DFT results

DFT (PBEsol) predicts that chalcopyrite silver thioaluminate (under biaxial strain of +2.4% in the (110) plane) has an energy relative to the unstrained structure of 8.210 meV/atom and an average in-plane stress (tensile positive) of 2.658 GPa.
DFT (PBEsol) predicts that Ru4NiAu intermetallic (P4/mmm, no. 123) has an elastic stiffness c13 of 207.0 GPa, an elastic stiffness c33 of 351.5 GPa, an elastic stiffness c44 of 139.1 GPa, a maximum spin magnetic moment on a single atom of 0.293 μB, a Poisson's ratio ν_H in the Hill approximation of 0.294 and a longitudinal wave velocity of the polycrystalline aggregate of 5.696 km s⁻¹.
hybrid DFT (HSE06) predicts that BaTaO3 (barium tantalum oxide) (Cmmm, no. 65) (using the SrTaO3 cell parameters) has a density of states within about 0.4 eV of the Fermi energy of 0.189 states/eV per atom.
hybrid DFT (HSE06) predicts that FeSi2 (Fm-3m) (+1.2% biaxial strain in the (001) plane) has a volume per atom of 12.6 Å^3/atom. Measurements on unstrained FeSi2 (P4/mmm) find a volume of 12.47 Å³/atom (diffraction).
M06-SX gives A-type Y2O3 (P-3m1) (+0.75% uniaxial strain along [1-100]) a calculated bandgap energy of 6.11 eV. In the lab, unstrained Y2O3 (Ia-3) shows a band gap of 5.6 eV (approximate value).
DFT (r2SCAN) predicts that SrHg2O3 (Immm) has an E_form of -1.14 eV atom⁻¹.
HISS gives BeZn4Se5 (beryllium zinc selenide) (I-4, no. 82) a calculated bandgap energy of 3.33 eV.
DFT (r2SCAN) predicts that AgAl4 (R-3m) has a theoretical density of 4.428 g/cm^3, a mean NN distance of 2.815 Å, a cell length a of 2.863 Å, a lattice constant c of 34.21 Å and an Ag-site bond length averaged over the 6 nearest neighbours of 2.813 Å.